First-principles data

At the DFT (r2SCAN) level, CoNaSe (Pmma, no. 51) shows a formation energy of -0.5 eV per atom.
According to DFT (r2SCAN), CoPbZr (P-62m, no. 189) has a net magnetic moment μ of 0.0 μ_B/atom.
According to hybrid DFT (HSE06), F$_6$GaKTl$_2$ (Fm-3m, no. 225) has a calculated smallest valence-to-conduction band separation at the same k-point of 5.93 eV, a mass per unit volume of 5.96 g cm⁻³ and an energy relative to competing phases of 1 meV per atom.
At the DFT-PBE level, ZnI3Br (Fddd) shows a V/N of 127 Å³/atom.
According to r2SCAN+U, LiO$_5$V$_4$ (I4/m, no. 87) has a mass per unit volume of 5.08 g cm⁻³, an energy relative to competing phases of 2 meV per atom and a Fermi-level density of states of 0.40 per eV per atom.
At the DFT (r2SCAN) level, Lu2Co15Cu2 (C2/m) shows a formation energy of -0.1 eV per atom.
According to r2SCAN+rVV10, C$_8$CsP (C2/m, no. 12) has a net magnetic moment μ of 0.0 μ_B/atom.
At the r2SCAN+rVV10 level, tetragonal AuBr$_3$Cs perovskite shows a modulus of rigidity (G) of 9 GPa and a Young's modulus of elasticity of 23 GPa.
According to r2SCAN+D4, C$_4$H$_4$I$_2$ (P-1, no. 2) has a mass per unit volume of 3.03 g cm⁻³ and an energy relative to competing phases of 296 meV per atom.
According to r2SCAN+rVV10, CuFe$_4$S$_4$ (Pmmn, no. 59) has a formation energy of -0.4 eV per atom.
At the DFT-PBE level, Ca$_6$Pb$_2$Sn (P-3m1, no. 164) shows a V/N of 37 Å³/atom.
At the r2SCAN+rVV10 level, Br$_2$Pd (P2$_1$/c, no. 14) shows a mass per unit volume of 5.83 g cm⁻³, an energy relative to competing phases of 10 meV per atom and a cohesive energy (E$_{coh}$) of 2.86 eV per atom. In experiments on Br2Pd (monoclinic, P21/c), the density is 5.173 g/cm³ (289 K).
At the r2SCAN+rVV10 level, Cl$_3$Li$_4$NbSe$_2$ (R-3m, no. 166) shows a mass per unit volume of 3.78 g cm⁻³, an energy relative to competing phases of 11 meV per atom and a cohesive energy (E$_{coh}$) of 4.03 eV per atom.
At the DFT (r2SCAN) level, BaHfWO6 (P312) shows a formation energy of -3.1 eV per atom.
At the DFT (r2SCAN) level, MgFeScS4 (Imma) shows a mass per unit volume of 2.99 g cm⁻³, an energy relative to competing phases of 69 meV per atom and a cohesive energy (E$_{coh}$) of 4.57 eV per atom.
At the DFT-PBE level, Br$_3$Fe (R-3, no. 148) shows a mass per unit volume of 3.78 g cm⁻³, an energy relative to competing phases of 34 meV per atom and a cohesive energy (E$_{coh}$) of 2.71 eV per atom. In the lab, it shows a density of 4.5 g/cm³ (hexagonal) and a cohesive energy of 2.64 eV per atom (heats of formation).
At the r2SCAN+U level, F$_5$MoV (C2/c, no. 15) shows a V/N of 17 Å³/atom.
According to DFT-PBE, B$_4$UW (Cmmm, no. 65) has a formation energy of -0.5 eV per atom.
According to DFT (r2SCAN), cubic BiK$_3$ has a net magnetic moment μ of 0.0 μ_B/atom.
At the DFT (r2SCAN) level, ordered RhSb$_{1.5}$P$_{1.5}$ (R-3, no. 148) shows a formation energy of -0.4 eV per atom.
At the hybrid DFT (HSE06) level, KLuS$_2$ (R-3m, no. 166) shows a calculated band gap E$_g$ of 3.3 eV. Measurements on KLuS2 (R-3m) find an optical gap of 4.03 eV (at room temperature, by photoluminescence excitation, on Eu-doped single-crystalline platelets).
According to hybrid DFT (HSE06), ClOTl (Pmmn, no. 59) has a calculated band gap E$_g$ of 1.9 eV.
According to DFT (r2SCAN), KHgPb (P63/mmc) has a formation energy of -0.2 eV per atom.
At the r2SCAN+U level, Fe$_2$O$_5$V (Cmc2$_1$, no. 36) shows a formation energy of -1.9 eV per atom.
At the DFT-PBE level, Ba2BiIrO6 (R-3) shows a calculated band gap E$_g$ of 0.0 eV.
According to DFT (r2SCAN), Cl$_2$LiLu (P6$_3$/mmc, no. 194) (non-spin-polarized) has a formation energy of -1.7 eV per atom.
At the DFT (r2SCAN) level, La$_2$Pd$_3$Zn$_{14}$ (R-3m, no. 166) shows a mass per unit volume of 8.00 g cm⁻³, an energy relative to competing phases of -1 meV per atom, a cohesive energy (E$_{coh}$) of 2.57 eV per atom and a Fermi-level density of states of 0.37 per eV per atom.
At the DFT-PBE level, EuPtSi (P2$_1$3, no. 198) shows a calculated band gap E$_g$ of 0.0 eV.
At the hybrid DFT (HSE06) level, Br$_3$FeRb (Pm-3m, no. 221) shows a calculated smallest valence-to-conduction band separation at the same k-point of 3.40 eV and a mass per unit volume of 4.24 g cm⁻³.
At the DFT (r2SCAN) level, GdYB4C4 (P4/m) shows a mass per unit volume of 5.43 g cm⁻³, an energy relative to competing phases of 2 meV per atom, a cohesive energy (E$_{coh}$) of 6.86 eV per atom and a Fermi-level density of states of 0.18 per eV per atom.
According to r2SCAN+rVV10, B$_2$Ba$_2$H$_4$O$_7$ (C2, no. 5) has a net magnetic moment μ of 0.0 μ_B/atom.
According to r2SCANh, AcO$_6$Ra$_2$Ta (P1, no. 1) has a V/N of 18 Å³/atom.